PBEsol predicts that GaLa2Te (R-3m) has a mean atomic volume of 31 Å³/atom.

PBEsol gives In4NP2As (Pmm2) a K0 of 73 GPa.

r2SCAN gives CsGeSbI6 (P312) a mean atomic volume of 51 Å³/atom.

PBEsol predicts that YSeF (P63mc) has a mean atomic volume of 20 Å³/atom. As measured, YSeF (Pnma) has a volume of 21.28 Å³/atom (diffraction).